First-principles data

At the r2SCAN+rVV10 level, a $\mathrm{Pb_{Bi}}$ center (site 2 of 2) in trigonal GeBi$_4$Te$_7$ (P$\bar{3}$m1) (1-in-12 replacement) shows a calculated largest gap near E$_F$ of 0.630 eV and a calculated gap between the highest occupied and lowest unoccupied levels of 0.000 eV. Experimentally, undoped GeBi4Te7 (P-3m1) has a band gap of 0.21 eV (powder, temperature dependence of resistivity in the intrinsic region). At the r2SCAN+rVV10 level, orthorhombic ordered Sn$_{0.5}$Ge$_{0.5}$O$_2$(010) (Cmmm) (film 6.6 angstroms in thickness) (remark: doubtful: it includes the strain energy of another functional's geometry) shows a surface energy per unit area of 1.40 J/m^2. At the r2SCAN+D3(BJ) level, a 2D slab of trigonal VSe$_2$ (vanadium diselenide) (P$\bar{3}$m1) (1 ML) shows an energy of cleavage of 0.46 J/m^2. According to DFT (PBEsol), trigonal ordered Mg$_{0.5}$Zn$_{0.5}$Se (P3m1) has a volume per atom of 24.3 Å3/atom. At the PET-OMat-S (machine-learned potential) level, a 2D slab of monoclinic ordered W$_{0.5}$Mo$_{0.5}$S$_2$ (Pm) (1 ML) (remark: doubtful: it includes the strain energy of another functional's geometry) shows an enthalpy of formation of -0.86 eV/atom. At the HSE06@PBE level, a sheet of LiSbO2 (P4mm) (4 layers) shows a calculated direct band gap of 2.553 eV. At the revPBE level, trigonal IrCuAl$_3$(11$\bar{2}$0) (P3m1) (film 4.2 angstroms in thickness) (remark: doubtful: it includes the strain energy of another functional's geometry) shows a surface energy per unit area of 1.55 J/m^2. At the DFT (PBEsol) level, a neutral $\mathrm{W_{S}}$ center in a sheet of WS$_2$ (tungsten disulfide) (supercell size: 36 atoms, chemical potential limit: W-rich) (remark: doubtful: it includes the strain energy of another functional's geometry) shows an E$_{form}$ of 5.91 eV. At the revPBE level, rhombohedral LaInO$_3$ (lanthanum indate) (R$\bar{3}$c) shows a max. Γ phonon freq. (computed cell) of 590.4 cm⁻¹. At the DFT (r2SCAN) level, wurtzite boron phosphide(11$\bar{2}$0) (film 9.5 angstroms in thickness) shows a VBM depth below vacuum of 5.70 eV. According to DFT (PBEsol), ThCr2Si2-type BaPd$_2$As$_2$ has a volume per atom of 20.6 Å3/atom. According to HSE03, a neutral $\mathrm{V_{As}}$ center (site 4 of 5) in monoclinic ordered Ga$_{0.4}$In$_{0.6}$As (Cm) (supercell size: 40 atoms) has a calculated gap between the highest occupied and lowest unoccupied levels of 0.000 eV. At the MACE-MPA-0 (machine-learned potential) level, P substituting for O (next to 2 Mg and 4 Zn) in MgZn3O4 (Pm-3m) (1 in 16) shows a substitution energy E$_{sub}$ of 5.43 eV. According to HSE06@PBE, monoclinic B$_{12}$P$_6$As$_3$BiSb$_2$ (Pm) has a calculated bandgap of 1.15 eV. At the MACE-MPA-0+D3(BJ) (machine-learned potential) level, rhombohedral ordered K$_{0.5}$Li$_{0.5}$BiO$_3$ (R32) shows a volume per atom of 13.8 Å3/atom. At the DFT (PBEsol) level, orthorhombic Si$_2$CN$_4$(100) (Aea2) (film 11.0 angstroms in thickness) shows a calculated direct band gap of 3.743 eV.